Simulation summary

* tetragonal ordered Hg0.25Zn0.75Te (space group I-42m, #121): HSE06 computed least direct gap 1.63 eV
* cubic NaHgSbSe3 (space group P213, #198): r²SCAN+rVV10 computed least direct gap 1.95 eV
* monoclinic SnNb2O6 (space group C2/c, #15): HSE06 computed least direct gap 2.63 eV, computed band gap with spin-orbit coupling 2.50 eV [expt.: band gap 2.4 eV]
* orthorhombic Be2BrF3 (space group Ama2, #40): HSE06 computed least direct gap 6.69 eV
* NIO5 (space group Cm): HSE06 computed least direct gap 3.80 eV
* rhombohedral Bi2Te3 (space group R3m, #160): HSE06+D3 computed least direct gap 0.51 eV, density 8.11 g/cm³, energy above competing phases 21 meV/atom [expt.: Bi2Te3 (R-3m): smallest direct gap 0.18 eV; Bi2Te3 (rhombohedral, R-3m): density 7.85 g/cm³]
* orthorhombic Ga9As7S2Cl2 (space group Imm2, #44): HSE06 computed least direct gap 1.48 eV
* LiTi2N3 (space group P-3m1): r²SCAN+D4 computed least direct gap 1.74 eV
* tetragonal RbB5C (space group P4mm, #99): r²SCAN computed least direct gap 1.17 eV
* defect chalcopyrite HgAl2Se4 (space group I-4): HSE06 computed least direct gap 2.42 eV, density 5.17 g/cm³, energy above competing phases -29 meV/atom [expt.: HgAl2Se4 (spinel, Fd-3m): density 6.06 g/cm³ (metastable high-pressure phase, X-ray density)]
* monoclinic Cs2W2O7 (space group P21/c, #14): r²SCAN computed least direct gap 4.23 eV
* tetragonal La3O4Cl (space group P4/mmm, #123): HSE06 computed least direct gap 4.22 eV
* tetragonal KVO3 (space group P4mm, #99): HSE06 computed least direct gap 2.20 eV [expt.: KVO3 (Pbcm): band gap 3.1 eV (powder, 295 K, diffuse reflectance)]
* monoclinic Sr3Ga2As4 (space group C2/c, #15): r²SCAN computed least direct gap 1.21 eV
* trigonal MgGe2As2Se2 (space group P-3m1, #164): HSE06 computed least direct gap 1.10 eV
* orthorhombic CuI (space group Cmcm, #63): HSE06 computed least direct gap 2.21 eV [expt.: CuI (γ, F-43m): band gap 3.1 eV (direct)]
* trigonal CaAlSiH (space group P3m1, #156): r²SCAN computed least direct gap 1.45 eV
* rhombohedral YHfO2N (space group R3m, #160): HSE06 computed least direct gap 3.80 eV
* KSn2(PO4)3 (space group R-3c): r²SCAN computed least direct gap 4.16 eV
* rhombohedral BeNiF6 (space group R-3, #148): HSE06 computed least direct gap 3.75 eV, density 4.00 g/cm³
* hexagonal BiF3 (space group P63/mmc, #194): PBEsol computed least direct gap 5.22 eV
* rhombohedral YbMgS2 (space group R-3m, #166): HSE06 computed least direct gap 1.87 eV
* alpha-MnTe (space group P63/mmc, #194): HSE06 computed least direct gap 2.14 eV [expt.: smallest direct gap 1.3 eV (NiAs type, approximate)]
* monoclinic CdSO4·H2O (space group P21/c, #14): r²SCAN+rVV10 computed least direct gap 4.44 eV
* tetragonal Sr4As2O (space group I4/mmm, #139): HSE06 computed least direct gap 1.91 eV, density 4.47 g/cm³, energy above competing phases -39 meV/atom
* hexagonal CaCuSb (space group P63/mmc, #194): HSE06 computed least direct gap 1.19 eV
* Rb2K2Nb2O7 (space group P-3m1): HSE06 computed least direct gap 4.47 eV
* hexagonal ZrBr2 (space group P63/mmc, #194): HSE06 computed least direct gap 1.86 eV
* orthorhombic Rb2O2 (space group Immm, #71): HSE06 computed least direct gap 3.56 eV
* orthorhombic Mg(NH2)2 (space group Ibam, #72): HSE06 computed least direct gap 4.14 eV
* α-CrO(OH) (space group R3m, #160): HSE06 computed least direct gap 4.91 eV
* tetragonal Li2CN2 (space group I4/mmm, #139): HSE06+D3 computed least direct gap 4.94 eV, density 1.59 g/cm³, energy above competing phases -270 meV/atom [expt.: density 1.51 g/cm³ (tetragonal)]